compound & symmetry & system & measured & functional & remark & result \\
\hline
Pd₅Ni & P6̄2m & - & - & r2SCAN meta-GGA & - & highest spin moment of any atom 1.183 Bohr magnetons \\
NaRuO₃ & R3̄c & - & - & r2SCAN meta-GGA & not the ground state & density 5.277 g/cc; mean NN distance 2.003 angstrom; lattice parameter along the a axis 5.367 angstrom; cell length c 13.02 angstrom; average distance from the Na site to its 3 nearest neighbors 2.264 angstrom \\
Ir₃Ni₂Cu & P3m1 & - & - & PET-OMat-S (machine-learned potential) & without LO-TO splitting & highest phonon wavenumber at q = 0 (without LO–TO splitting) 257 cm-1 \\
Cs₂IrBr₅ & P4/mmm & - & - & DFT (PBEsol) & - & heat of formation -1.15 eV/atom \\
BiVH₆ & R3̄ & - & - & r2SCAN meta-GGA & - & mean NN distance 1.821 angstrom; avg. 1NN shell distance (H site) 1.779 angstrom \\
VSe & Cmcm & - & VSe (P63/mmc): volume 16.59 Å³/atom (diffraction) & mBEEF & - & volume per atom 18.4 Å³ per atom \\
BaZnO₂ & P3₁21 & ε_biax = -2.4% in the (101̄0) plane & - & r2SCAN meta-GGA & - & effective mass of electrons 0.39 m_0 \\
Cd₄HgZnTe₆ & P3m1 & +3% uniaxial strain parallel to [0001] & - & Stillinger-Weber (force field) & - & volume per atom 33.3 Å³ per atom \\
Cr₂TiNbN₄ & P2/m & ↑↑↓ spin order & - & HSE06 hybrid DFT & - & highest spin moment of any atom 2.599 Bohr magnetons \\
In₃Al₂GaN₅P & Cm & - & - & r2SCAN meta-GGA & - & density 5.446 g/cc; mean NN distance 2.029 angstrom; lattice parameter along the a axis 12.89 angstrom; cell length b 3.424 angstrom; cell length c 8.217 angstrom; interaxial angle β in the conventional cell 106.8 ° \\
C₅FeO₅ & C2/c & P = 6 GPa & - & r²SCAN+rVV10 & doubtful & reciprocal of the direction-averaged inverse hole effective mass 3.289 m_0 \\
HgSe & P4₂/mnm & - & HgSe (F-43m): volume 28.07 Å³/atom (diffraction) & Stillinger-Weber (force field) & - & volume per atom 30.3 Å³ per atom \\